Simulation summary

blue gold (AuIn2) by DFT-r2SCAN → atomic volume 23.8 Å3/atom [observed: volume = 22.91 Å³/atom (diffraction)]
Hg2SiS4 in I-42m by DFT-HSE06 → atomic volume 25.0 Å3/atom
BiSb3S4F4 in Pm by HSE06+D3(BJ) → atomic volume 17.9 Å3/atom
boron nitride in Fmm2 by GFN1-xTB (tight binding) → atomic volume 9.3 Å3/atom [observed: BN (F-43m): volume = 5.91 Å³/atom (diffraction)]
TaWRu4Ir2 in C2/m by DFT-HSE06 → atomic volume 14.2 Å3/atom
Co3Al2Ge2 in Immm by CHGNet 0.3.0 (machine-learned potential) → atomic volume 13.0 Å3/atom
Cr2TiNbHf2N6 in C2 by PET-OMat-S (machine-learned potential) → atomic volume 10.4 Å3/atom
Mg2Hg2Se3S in Pm by PET-OMAD-S (machine-learned potential) → atomic volume 26.5 Å3/atom
Sn6Si3Ge in R3m by r²SCAN+rVV10+SOC → atomic volume 28.7 Å3/atom
Sr2Zn3CdO6 in C2 by DFT-r2SCAN → atomic volume 13.0 Å3/atom
Zn2PdNi in P4/mmm by HISS → atomic volume 12.9 Å3/atom
Fe3PtNi2 in P3m1 by DFT-r2SCAN → atomic volume 12.3 Å3/atom
ErCu4Zn in F-43m by DFT-r2SCAN → atomic volume 14.4 Å3/atom
Al2SeSBr2 in P-1 by r²SCAN+D3(BJ)-ATM → atomic volume 27.5 Å3/atom
Zr2MoPt in Fm-3m by r²SCAN+rVV10+SOC → atomic volume 18.1 Å3/atom
Ag3NbS3Se in R3m by DFT-PBEsol → atomic volume 26.5 Å3/atom